{"compound": "epsilon-InSe", "system": "-3% strain applied along the [0001] axis", "method": "r2SCAN+D3(BJ)", "volume [Å³ per atom]": 28.9}
{"compound": "ZrTi3S8", "space_group": "R-3m", "system": "at a pressure of 6 GPa", "method": "r2SCAN+rVV10", "volume [Å³ per atom]": 18.6}
{"compound": "L10 AuCu", "space_group": "P4/mmm", "method": "r²SCAN", "remark": "without LO-TO splitting", "highest zone-center phonon frequency [cm⁻¹]": 191}
{"compound": "Pb3HgTe4", "space_group": "Cmmm", "method": "PBEsol", "formation energy [eV per atom]": -0.26}
{"compound": "NaLuRuH6", "space_group": "F-43m", "system": "[110], [001] shear strain component = +6.75%", "method": "r²SCAN", "energy relative to the unstrained cell [meV/atom]": 6.673, "shear stress [GPa]": 3.482}
{"compound": "XeF2", "space_group": "I4/mmm", "system": "at a pressure of 4 GPa", "method": "r2SCAN+D3(BJ)", "remark": "without LO-TO splitting", "highest zone-center phonon frequency [cm⁻¹]": 501}
{"compound": "Hg2SbI2", "space_group": "P-1", "method": "HSE06+D3(BJ)", "computed band gap [eV]": 1.67}
{"compound": "Nb2AlN", "space_group": "R-3m", "method": "HSE06", "formation energy [eV per atom]": -0.68}
{"compound": "Cu2Ga3", "space_group": "P-3m1", "method": "MGGAC", "density of states within about 0.2 eV of the Fermi level [states/eV per atom]": 0.352}
{"compound": "NbTi2", "space_group": "Fd-3m", "system": "same cell size and shape as NbV2", "method": "r²SCAN", "density of states within about 0.2 eV of the Fermi level [states/eV per atom]": 1.798, "Drude plasma energy (mean over directions) [eV]": 3.495, "resistivity times mean free path, ρλ (mean over directions) [10⁻¹⁶ Ω m²]": 9.052}
{"compound": "In4NAs3", "space_group": "P3m1", "system": "at a pressure of 1.5 GPa", "method": "r²SCAN", "computed band gap [eV]": 0.00}
{"compound": "YHfCu2", "space_group": "P4/mmm", "method": "PBEsol", "formation energy [eV per atom]": -0.15}
{"compound": "VCrC", "space_group": "P3m1", "method": "HSE12", "volume [Å³ per atom]": 9.8}
{"compound": "HfFeIrZn", "space_group": "F-43m", "method": "LDA", "elastic constant C12 [GPa]": 186.4, "elastic constant C44 [GPa]": 103.8, "largest spin moment on one atom [μB]": 0.709, "Poisson's ratio (Hill average)": 0.345, "longitudinal speed of sound in a polycrystal [km/s]": 4.648, "transverse speed of sound in a polycrystal [km/s]": 2.258}
{"compound": "Zr3TiS8", "space_group": "R-3m", "method": "PET-OMAD-S+D3(BJ) (machine-learned potential)", "volume [Å³ per atom]": 20.1}
{"compound": "Sr2Ru4Ge2AsP", "space_group": "Amm2", "method": "r²SCAN", "density [g/cm³]": 7.311, "mean distance to the nearest neighbour [Å]": 2.540, "lattice constant a [Å]": 5.961, "lattice constant b [Å]": 5.958, "lattice constant c [Å]": 10.62, "mean distance from P to its 4 nearest neighbours [Å]": 2.297}
{"compound": "WMo3N4", "space_group": "Cmm2", "method": "r²SCAN", "formation energy [eV per atom]": -0.36}
{"compound": "ScRhTe", "space_group": "F-43m", "system": "+2.25% biaxial strain in the (001) plane", "method": "rev-vdW-DF2", "volume [Å³ per atom]": 21.6}
{"compound": "MgSiO3", "space_group": "R3c", "method": "PET-OMat-S (machine-learned potential)", "elastic constant C44 [GPa]": 125.5, "Poisson's ratio (Hill average)": 0.239, "longitudinal speed of sound in a polycrystal [km/s]": 10.11, "transverse speed of sound in a polycrystal [km/s]": 5.924, "elastic Debye temperature [K]": 953.2, "measured": "MgSiO3 (Pbca): Poisson's ratio 0.215 (295 K, Voigt-Reuss-Hill average of measured elastic constants); MgSiO3 (enstatite, Pbca): Debye temperature 731 K (from elastic constants, from room-temperature mean sound velocity); MgSiO3 (perovskite, Pnma): longitudinal speed of sound 10.88 km/s (298 K), transverse speed of sound 6.58 km/s (298 K)"}
{"compound": "GeSi6C", "space_group": "P3m1", "system": "biaxially strained by +1.5% in the (0001) plane, cell otherwise fixed", "method": "r²SCAN", "mean distance to the nearest neighbour [Å]": 2.236, "shortest distance from Si to its first shell of neighbours [Å]": 2.222, "longest distance from Si to its first shell of neighbours [Å]": 2.373}
{"compound": "WHf3S8", "space_group": "P-6m2", "method": "r2SCAN+rVV10", "density of states within about 0.4 eV of the Fermi level [states/eV per atom]": 0.224}
{"compound": "CdSiN2", "space_group": "I-4m2", "system": "same cell size and shape as CdCN2", "method": "PBEsol", "computed band gap [eV]": 0.00}
{"compound": "Sr3InO", "space_group": "Pm-3m", "system": "(001) in-plane biaxial strain of +1%", "method": "HSE03", "computed band gap [eV]": 0.00}
{"compound": "stannite Ag2ZnSnS4", "system": "(110) in-plane biaxial strain of +1%", "method": "HSE06", "volume [Å³ per atom]": 23.5}